DFT-PBEsol gives tetragonal Ce2Pt4ZnSn3 [P-4m2] ((110) plane strained biaxially by -2.25%) a maximum local spin moment of 0.695 μ_B, an elastic strain energy of 2.521 meV atom⁻¹, an average in-plane stress (tensile positive) of -0.537 GPa, an electronic density of states near the Fermi level (within about 0.2 eV) of 2.136 states/eV per atom and a spin polarization P close to the Fermi level of 67.14 %.
DFT (r2SCAN) predicts that cubic Zr4Rh4SbAs3 [P-43m] has a calculated lowest direct band-gap energy E_dir of 1.457 eV.
PET-OMAD-S (machine-learned potential) gives Sr4Mg4SnPb3 [Pm] a G_VRH of 24.43 GPa, a Hill Young's modulus EH of 59.04 GPa, a νH of 0.208, an aggregate compressional wave velocity VP of 3.451 km/s, a transverse wave speed cT in a polycrystalline solid of 2.095 km/s and a θD from the mean sound velocity of 222.9 K.
DFT-PBEsol gives Mo2AlN [P63/mmc] (on the lattice of Mo2CrN) an electronic density of states near the Fermi level (within about 0.2 eV) of 0.893 states/eV per atom.
DFT (r2SCAN) gives tetragonal IrMn [P4/mmm] a volume per atom of 13.7 Å^3/atom. As measured, it has a volume of 13.53 Å³/atom (diffraction).
AM05 gives HgTe [P63/mmc] (at 4 GPa) an optical reflectivity at a wavelength of 589 nm of 43.00 %, a 589 nm refractive index of 4.196, an extinction coefficient at 589 nm of 1.565, a 193 nm refractive index of 1.277 and an extinction coefficient at 193 nm of 1.594. Experimentally, HgTe (F-43m) at ambient pressure has a refractive index of 3.7.
EAM (force field) predicts that orthorhombic Ni2PtAl5 [Imm2] (remark: without LO-TO splitting) has a highest optical phonon frequency at Γ of 312 cm⁻¹.
DFT-PBEsol predicts that SrPtGe [P213] has an optical reflectivity at a wavelength of 589 nm of 49.68 %, a 589 nm refractive index of 2.945, an extinction coefficient at 589 nm of 2.801, a 193 nm refractive index of 1.490 and an extinction coefficient at 193 nm of 1.514.
hybrid DFT (HSE06) predicts that rhombohedral MgCdZn5O7 [R3m] has a calculated lowest direct band-gap energy E_dir of 1.962 eV.
LAK gives hexagonal Pt2Si3 [P63/mmc] ((10-10)-plane biaxial strain: +3%, cell clamped out of plane) a calculated energy gap of 0.00 eV.
PET-OMat-S (machine-learned potential) gives tetragonal BaSrZn2Cl8 [I-4] (remark: without LO-TO splitting) a highest optical phonon frequency at Γ of 267 cm⁻¹.
hybrid DFT (HSE06) predicts that rhombohedral Bi2Sn3Sb6 [R3m] has an electronic density of states near the Fermi level (within about 0.4 eV) of 0.297 states/eV per atom.